{"formula": "orthorhombic Au13Ag3", "sg": "Amm2", "case": "neutral Ag on the Au site (Ag_Au) (site 7 of 7), 32-atom supercell, Au-rich conditions", "xc": "r²SCAN+rVV10", "remark": "doubtful: it includes the strain energy of another functional's geometry", "formation energy E_f [eV]": 0.08}
{"formula": "triclinic Cd3STe2", "sg": "P1", "case": "Te-site I (I_Te) (site 1 of 4), on 1 of 8 sublattice sites", "xc": "DFT (PBEsol)", "ΔE_sub [eV]": 0.23}
{"formula": "orthorhombic LaCuP", "sg": "Cmcm", "xc": "BLYP", "calculated electronic band gap [eV]": 0.00}
{"formula": "alpha-spodumene (LiAlSi2O6)", "xc": "SevenNet-l3i5 (machine-learned potential)", "average volume per atom [Å³/atom]": 10.1, "experiment": "volume = 9.73 Å³/atom (297 K, diffraction)"}
{"formula": "rhombohedral Zr2VAl3", "sg": "R-3m", "case": "neutral vanadium vacancy defect (Va_V), 24-site supercell, all Δμ = 0 relative to the elemental phases", "xc": "DFT (PBEsol)", "formation energy E_f [eV]": 1.63}
{"formula": "triclinic La13Zn2", "sg": "P-1", "case": "Zn-site Au (Au_Zn), on 1 of 4 sublattice sites", "xc": "r2SCAN meta-GGA", "density of electronic states g(E) within roughly 0.4 eV on either side of the Fermi level [states/eV per atom]": 1.319}
{"formula": "FeF2", "case": "(001) surface slab, around 10 Å in thickness", "xc": "r2SCAN meta-GGA", "remark": "not the ground state; doubtful: the result may owe much to the strain of another method's geometry", "EA [eV]": 4.20}
{"formula": "tetragonal Pt3NiAl4", "sg": "P4/mmm", "xc": "MACE-MPA-0 (machine-learned potential)", "remark": "doubtful: it relaxed to a cell whose proportions differ from the given one's by over 8%", "Hill shear modulus [GPa]": 58.08, "Young's modulus (Voigt–Reuss–Hill average) [GPa]": 159.0, "elastic stiffness c11 [GPa]": 257.4, "elastic stiffness c12 [GPa]": 156.2, "elastic stiffness c13 [GPa]": 183.2, "elastic stiffness c33 [GPa]": 258.9}
{"formula": "rhombohedral Mg2Ni3B", "sg": "R-3m", "case": "Ni-site Pt (Pt_Ni), on 1 of 12 sublattice sites", "xc": "DFT (PBEsol)", "ΔE_sub [eV]": -0.77}
{"formula": "tetragonal Li4OBr2", "sg": "I4/mmm", "case": "(100) surface, 5.8 Å thick film", "xc": "r²SCAN+D3(BJ)-ATM", "valence band maximum below the vacuum level [eV]": 5.89}
{"formula": "tetragonal WMo9", "sg": "P4/mmm", "case": "W-site Ta (Ta_W), on 1 of 4 sublattice sites", "xc": "optPBE-vdW", "remark": "doubtful: it includes the strain energy of another functional's geometry", "ΔE_sub [eV]": -0.55}
{"formula": "trigonal KPtO6I", "sg": "P312", "xc": "DFT (PBEsol)", "remark": "without LO-TO splitting", "top zone-centre optical mode [cm-1]": 647}
{"formula": "CoCu2Al", "case": "(11-20) surface slab, around 8 Å in thickness", "xc": "DFT-LDA", "density of electronic states g(E) within roughly 0.2 eV on either side of the Fermi level [states/eV per atom]": 0.755, "spin polarization P close to the Fermi level [%]": -42.27, "highest spin moment of any atom [μ_B]": 1.299}
{"formula": "SrPtCuAs2", "sg": "P4/nmm", "xc": "DFT-LDA", "density of electronic states g(E) within roughly 0.4 eV on either side of the Fermi level [states/eV per atom]": 0.281}
{"formula": "HfCo2P2", "sg": "P-3m1", "case": "(10-11) surface, 13.9 Å film", "xc": "vdW-DF-cx", "remark": "doubtful: it includes the strain energy of another functional's geometry", "surface energy σ [J/m^2]": 1.89}
{"formula": "monoclinic ZrTi2GeO8", "sg": "Cm", "case": "neutral O vacancy defect (v_O) (site 3 of 8), 36-site supercell, all Δμ = 0 relative to the elemental phases", "xc": "DFT (PBEsol)", "formation energy E_f [eV]": 4.90}
{"formula": "rhombohedral BaCaBiBr", "sg": "R-3m", "xc": "DFT (PBEsol)", "elastic stiffness c13 [GPa]": 20.88, "elastic stiffness c33 [GPa]": 37.89, "elastic stiffness c44 [GPa]": 18.04, "Poisson's ratio νH in the Hill approximation": 0.306, "longitudinal wave velocity of the polycrystalline aggregate [km s⁻¹]": 3.011, "polycrystalline transverse sound velocity [km s⁻¹]": 1.591}
{"formula": "tetragonal CsHBr2", "sg": "I4/mcm", "xc": "PET-MAD-S 1.6 (machine-learned potential)", "Hill shear modulus [GPa]": 5.86, "Young's modulus (Voigt–Reuss–Hill average) [GPa]": 15.00, "elastic stiffness c11 [GPa]": 19.80, "elastic stiffness c12 [GPa]": 9.51, "elastic stiffness c13 [GPa]": 7.78, "elastic stiffness c33 [GPa]": 14.47}
{"formula": "tetragonal Pt4TiPd3Si2Ge2", "sg": "I4mm", "xc": "PET-OMat-S (machine-learned potential)", "Hill shear modulus [GPa]": 35.77, "Young's modulus (Voigt–Reuss–Hill average) [GPa]": 99.72, "highest Γ-point phonon frequency of the simulation cell [cm-1]": 406.6, "excess enthalpy over a mechanical mixture of P4mm Pt2Pd2SiGe and P4mm Pt2Ti2SiGe [meV per atom]": 41.13, "Poisson's ratio νH in the Hill approximation": 0.394, "longitudinal wave velocity of the polycrystalline aggregate [km s⁻¹]": 4.177}
{"formula": "hexagonal V2GaC", "sg": "P6_3/mmc", "case": "Ga-site Hf (Hf_Ga), on 1 of 8 sublattice sites", "xc": "DFT (PBEsol)", "density of electronic states g(E) within roughly 0.4 eV on either side of the Fermi level [states/eV per atom]": 0.587}
{"formula": "tetragonal ZrCoGe", "sg": "P4/nmm", "case": "(001) surface, 19.2 Å thick film", "xc": "DFT (PBEsol)", "surface energy σ [J/m^2]": 1.48}
{"formula": "trigonal Pt3S2Se2Te2", "sg": "P3m1", "case": "neutral Te on the Pt site (Te_Pt) (next to 3 S and 3 Se), 36-site supercell, all Δμ = 0 relative to the elemental phases", "xc": "r2SCAN meta-GGA", "remark": "doubtful: it includes the strain energy of another functional's geometry", "formation energy E_f [eV]": 1.94}
{"formula": "trigonal Mn2Ga2Si", "sg": "P-3m1", "case": "(0001) surface, 5.0 Å thick film", "xc": "HSE06 hybrid DFT", "remark": "doubtful: it includes the strain energy of another functional's geometry", "surface energy σ [J/m^2]": 0.89}
{"formula": "GdCu2Ge2", "sg": "I4/mmm", "case": "(100) surface, 8.1 Å film", "xc": "DFT (PBEsol)", "density of electronic states g(E) within roughly 0.2 eV on either side of the Fermi level [states/eV per atom]": 0.741, "spin polarization P close to the Fermi level [%]": -22.91, "highest spin moment of any atom [μ_B]": 7.014}